Calculated properties

* Na5NiS4 in P21/m: r2SCAN maximum local magnetic moment 1.59 Bohr magnetons, volume magnetization μ0M 0.00 T, energy of the lowest non-ferromagnetic order relative to the ferromagnetic state -32 meV per magnetic atom
* rock-salt CoO in Fm-3m: r2SCAN maximum local magnetic moment 2.51 Bohr magnetons, volume magnetization μ0M 0.00 T [experimental value: ordered moment = 3.8 μB (for Co, bulk)]
* rhombohedral Fe₃V₂O₈ in No. 166: r2SCAN maximum local magnetic moment 3.50 Bohr magnetons, volume magnetization μ0M 0.98 T, magnitude of the spin polarisation P at the Fermi energy 100 %, energy of the lowest non-ferromagnetic order relative to the ferromagnetic state 22 meV per magnetic atom
* tetragonal CePt₄Be₄ in No. 137: r2SCAN (remark: the magnetic order is undecided) maximum local magnetic moment 0.91 Bohr magnetons, volume magnetization μ0M 0.00 T, magnitude of the spin polarisation P at the Fermi energy 0.0 %, energy of the lowest non-ferromagnetic order relative to the ferromagnetic state -3 meV per magnetic atom
* Cr3O5 in C2/c: r2SCAN+U maximum local magnetic moment 2.24 Bohr magnetons, volume magnetization μ0M 1.18 T, magnitude of the spin polarisation P at the Fermi energy 100 %, energy of the lowest non-ferromagnetic order relative to the ferromagnetic state 14.6 meV per magnetic atom
* orthorhombic Y₂FeSbO₇ in No. 74: r2SCAN+U maximum local magnetic moment 4.02 Bohr magnetons, volume magnetization μ0M 0.00 T, energy of the lowest non-ferromagnetic order relative to the ferromagnetic state -59 meV per magnetic atom
* WF3 in C2/m: HSE06+D3 maximum local magnetic moment 0.80 Bohr magnetons, volume magnetization μ0M 0.00 T
* monoclinic KO₂ in No. 15: r2SCAN (remark: the magnetic order is undecided) maximum local magnetic moment 0.32 Bohr magnetons, volume magnetization μ0M 0.00 T, energy of the lowest non-ferromagnetic order relative to the ferromagnetic state 0.0 meV per magnetic atom
* hexagonal TaFe₃ in No. 194: r2SCAN maximum local magnetic moment 2.30 Bohr magnetons, volume magnetization μ0M 1.27 T, magnitude of the spin polarisation P at the Fermi energy 59 %, energy of the lowest non-ferromagnetic order relative to the ferromagnetic state 29 meV per magnetic atom
* trigonal MnOs₂O₆ in No. 149: r2SCAN+U maximum local magnetic moment 3.87 Bohr magnetons, volume magnetization μ0M 0.59 T, magnitude of the spin polarisation P at the Fermi energy 27 %, energy of the lowest non-ferromagnetic order relative to the ferromagnetic state 23 meV per magnetic atom
* orthorhombic LiCrO₂ in No. 36: r2SCAN maximum local magnetic moment 2.36 Bohr magnetons, volume magnetization μ0M 0.00 T, energy of the lowest non-ferromagnetic order relative to the ferromagnetic state -78 meV per magnetic atom [experimental value: LiCrO2 (R-3m): ordered moment = 2.68 μB (for Cr, give or take 0.13)]
* tetragonal LaMnPO in No. 129: HSE06 maximum local magnetic moment 4.09 Bohr magnetons, volume magnetization μ0M 0.00 T, energy of the lowest non-ferromagnetic order relative to the ferromagnetic state -439 meV per magnetic atom [experimental value: ordered moment = 3.28 μB (ZrCuSiAs type tetragonal, powder, for Mn, neutron diffraction)]
* rhombohedral MnNbBr₆ in No. 148: r2SCAN+U+rVV10 (remark: the magnetic order is undecided) maximum local magnetic moment 4.51 Bohr magnetons, volume magnetization μ0M 0.00 T
* AgMnO3 in P-1: r2SCAN+U maximum local magnetic moment 2.58 Bohr magnetons, volume magnetization μ0M 0.42 T, magnitude of the spin polarisation P at the Fermi energy 73 %, energy of the lowest non-ferromagnetic order relative to the ferromagnetic state 29 meV per magnetic atom
* RbMnSb2 in I4/mmm: r2SCAN maximum local magnetic moment 4.08 Bohr magnetons, volume magnetization μ0M 0.00 T, magnitude of the spin polarisation P at the Fermi energy 0.0 %, energy of the lowest non-ferromagnetic order relative to the ferromagnetic state -139 meV per magnetic atom
* orthorhombic YTiB₄ in No. 55: r2SCAN maximum local magnetic moment 0.20 Bohr magnetons, magnitude of the spin polarisation P at the Fermi energy 2 %